First-principles data

[LDA] Pd9Ni2Au (P4/mmm, No. 123), at 6 GPa: magnetic moment = 0.24 μB/atom
[PBEsol+SOC] FeAg8 (I4/mmm, No. 139): magnetic moment = 0.33 μB/atom
[r2SCAN] MnFe14Al (Cmmm), +1% uniaxial strain along [001]: magnetic moment = 2.28 μB/atom
[PBEsol] LuFeNO (P4/mmm, No. 123), parallel (FM) spin order: magnetic moment = 0.96 μB/atom
[PBEsol] SmAgTe2 (R-3m, No. 166): magnetic moment = 1.29 μB/atom
[HISS] Na2UO3 (C2/m, No. 12): magnetic moment = 0.33 μB/atom
[SCAN+rVV10] NbCo4Al3 (I4/mmm, No. 139): magnetic moment = 0.29 μB/atom
[PBEsol] Lu2Fe2O3Se2 (I4/mmm, No. 139), at the lattice parameters of Pr2Fe2O3Se2: magnetic moment = 0.83 μB/atom
[mBEEF] Hf2MoCo6Al3 (P4/mmm), on the lattice of Ti2MoCo6Al3 (remark: doubtful): magnetic moment = 0.44 μB/atom
[PBEsol] CoCrF6 (R-3): magnetic moment = 0.12 μB/atom
[LDA] FePdMn2N (P4/mmm, No. 123): magnetic moment = 1.17 μB/atom
[PBEsol] LiLa2FeO6 (R-3, No. 148) (remark: not the ground state): magnetic moment = 0.30 μB/atom
[SOGGA] Ti2Ta2CoAl7 (Imm2), -0.5% biaxial strain in the (001) plane: magnetic moment = 0.04 μB/atom
[TM] SrVS3 (Pm-3m, No. 221), at the lattice parameters of SrSiS3: magnetic moment = 0.18 μB/atom
[r2SCAN] Mg2ScCrO6 (C2/m, No. 12): magnetic moment = 0.10 μB/atom
[AM05] CoPt6Sn (P4/mmm, No. 123): magnetic moment = 0.44 μB/atom
[HSE06] Nb2Cr2CN2 (Imm2): magnetic moment = 0.59 μB/atom
[r2SCAN] Mn2SeTe (Pmmn, No. 59) (remark: not the ground state): magnetic moment = 2.49 μB/atom
[r2SCAN] NiPt2 (Cmmm, No. 65): magnetic moment = 0.52 μB/atom
[PBEsol] Fe5Ir4 (I4/mmm), +2.4% shear strain between [110] and [001] (remark: not the ground state): magnetic moment = 0.85 μB/atom
[HISS] MgVF6 (C2/m, No. 12), (100) biaxial strain, ε = +1%: magnetic moment = 0.12 μB/atom
[HSE06] MgMnSi (P4/nmm, No. 129), -1.2% [001] uniaxial strain: magnetic moment = 1.08 μB/atom
[LDA] Hf3VNi4 (P4/mmm, No. 123): magnetic moment = 0.00 μB/atom
[SOGGA] cubic double perovskite Ba2FeMoO6, (110) biaxial strain, ε = -0.8%: magnetic moment = 0.40 μB/atom [experiment: unstrained Ba2FeMoO6 (Fm-3m): saturation moment per atom 0.36 μB (powder, SQUID magnetometry)]